Formula; Symmetry; Case; lab value; Theory; Remark; Result
AlCl5H2; P1; -; -; DFT (LDA); -; average volume per atom 19.7 Å3/atom
Mn2O6Zr; P-31m; at 7.5 GPa; -; DFT-HSE06; not the ground state; average volume per atom 10.0 Å3/atom
Ba2BiInO6; R-3; -; -; WC; -; m_e* 0.73 m_0
ordered Ge0.5Sn0.5VC; P3m1; -; -; TPSS; doubtful: the cells may be in different spin or electronic states, so their differences needn't come from the stated change; net spin moment 0.23 μ_B/atom
ordered SiSe1.75S0.25; P3m1; -; -; PET-OMat-S+D3(BJ) (machine-learned potential); -; "VRH shear modulus G 24.23 GPa; Young's modulus (Voigt–Reuss–Hill average) 62.42 GPa; highest zone-center phonon frequency of the computed cell 472.7 cm^-1; excess enthalpy over a mechanical mixture of P-3m1 SiS2 and P-3m1 SiSe2 7.240 meV per atom; Hill-averaged Poisson ratio 0.288"
K2Na2Te4Ti; C222; (100) in-plane biaxial strain of -1%; -; HISS; -; "theoretical E_g (direct) 2.497 eV; elastic strain energy 0.376 meV per atom; average of the two in-plane principal stresses (tension taken as positive) -0.144 GPa"
γ-GaSe; -; +4.5% shear deformation between [11-20] and [1-100]; -; r²SCAN+D3(BJ); -; "elastic strain energy 6.037 meV per atom; τ_shear 1.751 GPa"
GaGeSrZn2; Imm2; -; -; PET-MAD-S 1.6 (machine-learned potential); -; wavenumber of the lowest-lying optical phonon at the Brillouin zone centre (negative if imaginary) 63.77 cm^-1
Ag3La4Pd; P4/mmm; -; -; DFT-PBEsol; -; "electronic density of states near the Fermi level (within about 0.2 eV) 1.068 states/eV per atom; VRH shear modulus G 13.23 GPa; Young's modulus (Voigt–Reuss–Hill average) 37.06 GPa; single-crystal elastic constant C11 72.54 GPa; single-crystal elastic constant C12 56.62 GPa; single-crystal elastic constant C13 56.62 GPa"
MgHg3S2Te2; Amm2; -; -; DFT-r2SCAN; -; "unit-cell edge length a 4.421 Å; unit-cell parameter b 8.800 Å; c 12.28 Å; density 6.571 g/cc; ⟨d_NN⟩ 2.615 Å"
Cs2I4Se; I4/mmm; -; -; DFT-PBEsol; -; static dielectric constant ε_0 7.3
LaNSbZn; R3m; -; -; DFT-HSE06; -; theoretical band gap E_g 0.00 eV
ReS3SeTi; P3m1; -; -; r²SCAN+D3(BJ); -; wavenumber of the lowest-lying optical phonon at the Brillouin zone centre (negative if imaginary) 32.57 cm^-1
Cu3Nb4; P6/mmm; -; -; PET-MAD-S 1.6 (machine-learned potential); -; K_0 170 GPa
CuHfSc; P4/nmm; lattice parameters set to HfTiCu values; -; DFT-HSE06; -; theoretical band gap E_g 0.00 eV
ordered Mg0.5Zn0.5S0.5Se0.5; Pmm2; at 1 GPa; -; DD-r²SCANH; -; theoretical E_g (direct) 3.837 eV
CsRbPb2F6; Pm; -; -; WC; -; theoretical E_g (direct) 4.039 eV
Y2Sc4In2PN; I4/mmm; -; -; DFT-PBEsol; -; "electronic density of states near the Fermi level (within about 0.4 eV) 0.498 states/eV per atom; VRH shear modulus G 57.63 GPa; Young's modulus (Voigt–Reuss–Hill average) 141.5 GPa; highest zone-center phonon frequency of the computed cell 479.7 cm^-1; Hill-averaged Poisson ratio 0.228; isotropic aggregate V_P 5.770 km/s"
spinel MnO4V2; -; lattice parameters set to ZnV2O4 values; MnO4V2 (Fd-3m): ordered moment = 4.2 μB (for Mn, roughly, at 5 K, by neutron diffraction, on a powder); r²SCAN+rVV10; -; "electronic density of states near the Fermi level (within about 0.4 eV) 0.562 states/eV per atom; spin polarization near the Fermi level 97.07 %; maximum atom-resolved spin moment 4.074 μB"
AgB2Ti2; Cmmm; -; -; DFT-HSE06; without LO-TO splitting; highest Γ-point phonon frequency 894 cm^-1
MgSi2YZn; Pmmm; -; -; DFT-PBEsol; -; average volume per atom 18.2 Å3/atom
BaZnGe; P63/mmc; +2.4% biaxial strain in the (0001) plane; -; HSEsol; -; wavenumber of the lowest-lying optical phonon at the Brillouin zone centre (negative if imaginary) 66.66 cm^-1
ordered PtTe0.25S0.75; Pm; -; -; DFT-r2SCAN; -; electronic density of states near the Fermi level (within about 0.2 eV) 0.431 states/eV per atom
Al3AsGa5N7; P3m1; -; -; MACE-MPA-0 (machine-learned potential); -; formation energy -0.67 eV/atom
GaAl4P5; I-4; +1% biaxial strain in the (110) plane, other dimensions held; -; TM; doubtful: the cell isn't fully relaxed; "elastic strain energy 2.684 meV per atom; average of the two in-plane principal stresses (tension taken as positive) 2.027 GPa"
Cs4Au2SbAs; Amm2; -; -; DFT-PBEsol; doubtful; static dielectric constant ε_0 13.4
ordered CdS0.2Se0.8; I-4; -; -; Stillinger-Weber (force field); -; "single-crystal elastic constant C44 37.72 GPa; highest zone-center phonon frequency of the computed cell 346.4 cm^-1; Hill-averaged Poisson ratio 0.249; isotropic aggregate V_P 4.213 km/s; transverse wave speed c_T in a polycrystalline solid 2.434 km/s; Θ_D (elastic) 267.9 K"
MgSiO3; C2/m; -; MgSiO3 (perovskite, Pnma): bulk modulus = 266 GPa (300 K); DFT-PBEsol; -; K_0 137 GPa
ordered Cd0.625Mg0.375Se0.5Te0.5; R3m; -; -; MACE-MPA-0 (machine-learned potential); -; average volume per atom 32.4 Å3/atom
CrRh; P4/mmm; -; -; DFT-HSE06; -; electronic density of states near the Fermi level (within about 0.4 eV) 0.545 states/eV per atom
HfO4Sn; Cmmm; (001) in-plane biaxial strain of -3%; -; DFT-PBEsol; -; wavenumber of the lowest-lying optical phonon at the Brillouin zone centre (negative if imaginary) 60.42 cm^-1
ordered HfSiSe0.5S0.5; P4mm; lattice parameters set to Hf2Ge2SeS values; -; DFT-r2SCAN; without LO-TO splitting; highest Γ-point phonon frequency 333 cm^-1